{"compound": "SrCoZn₃", "space_group": "No. 221", "system": "pressure: 15 GPa", "method": "mBEEF", "average DOS within approximately ±0.2 eV of the Fermi level [states/eV per atom]": 0.386}
{"compound": "Sr₂ScTaO₆", "space_group": "No. 123", "system": "under uniaxial strain of +0.5% in the [001] direction", "method": "DFT-PBEsol", "atomic volume [Å³/atom]": 13}
{"compound": "Bi2O3", "space_group": "P31c", "system": "-3.6% biaxial strain in the (0001) plane", "observed": "unstrained Bi2O3 (β, tetragonal, P-421c): band gap = 2.58 eV", "method": "DFT (r2SCAN)", "calculated lowest direct band-gap energy E_dir [eV]": 2.042}
{"compound": "Gd2Sn2O7", "space_group": "Fd-3m", "observed": "ordered moment = 6 μB (pyrochlore, for Gd, 0.1 K, powder neutron diffraction)", "method": "DFT-PBEsol", "largest local magnetic moment (spin contribution) [μ_B]": 6.783}
{"compound": "BiNi2F9", "space_group": "P321", "method": "hybrid DFT (HSE06)", "calculated band gap [eV]": 0.0}
{"compound": "Ag₄Cd₂SiGeSe₄Te₄", "space_group": "No. 5", "method": "DFT-PBEsol", "remark": "doubtful: the gap is so narrow that the bands may be inverted", "directionally averaged hole effective mass (harmonic mean) [m_e]": 0.135}
{"compound": "GaAl₄PAs₄", "space_group": "No. 160", "system": "+2.25% shear deformation between [11̄00] and [112̄0]", "method": "hybrid DFT (HSE06)", "calculated band gap [eV]": 1.8}
{"compound": "WSe₂ (tungsten(IV) selenide)", "space_group": "No. 187", "observed": "WSe2 (P63/mmc): smallest direct gap = 1.62 eV (spectroscopic ellipsometry)", "method": "DD-r²SCANH", "calculated lowest direct band-gap energy E_dir [eV]": 2.162}
{"compound": "Sc2Ni9Ga", "space_group": "P4/mmm", "method": "DFT (r2SCAN)", "remark": "doubtful", "E_f [eV atom⁻¹]": -0.3}
{"compound": "Pt2Al3", "space_group": "P-3m1", "system": "+0.75% shear strain between [0001] and [1-100]", "method": "hybrid DFT (HSE06)", "average DOS within approximately ±0.2 eV of the Fermi level [states/eV per atom]": 0.148}
{"compound": "ordered IrI₂.₅Br₀.₅", "space_group": "No. 8", "method": "optPBE-vdW", "atomic volume [Å³/atom]": 34}
{"compound": "KCdCO₃H", "space_group": "No. 187", "method": "SCAN", "remark": "doubtful", "directionally averaged hole effective mass (harmonic mean) [m_e]": 4.080}
{"compound": "Mn₃Cu", "space_group": "No. 59", "method": "DFT (r2SCAN)", "remark": "doubtful", "average DOS within approximately ±0.4 eV of the Fermi level [states/eV per atom]": 0.768, "spin polarization near the Fermi level [%]": -33.56, "largest local magnetic moment (spin contribution) [μ_B]": 2.919}
{"compound": "CaNi₅Se₆", "space_group": "No. 12", "method": "DFT (r2SCAN)", "atomic volume [Å³/atom]": 17}
{"compound": "TeAs₂", "space_group": "No. 164", "system": "under uniaxial strain of -0.75% in the [11̄00] direction", "method": "MACE-MPA-0+D3(BJ) (machine-learned potential)", "strain energy per atom [meV/atom]": 0.209, "σ (uniaxial, tension positive) [GPa]": -0.362}
{"compound": "TiPtNiMg", "space_group": "No. 216", "method": "DFT-PBEsol", "average DOS within approximately ±0.2 eV of the Fermi level [states/eV per atom]": 0.778, "Fermi velocity averaged over the Fermi surface [10⁵ m/s]": 3.698}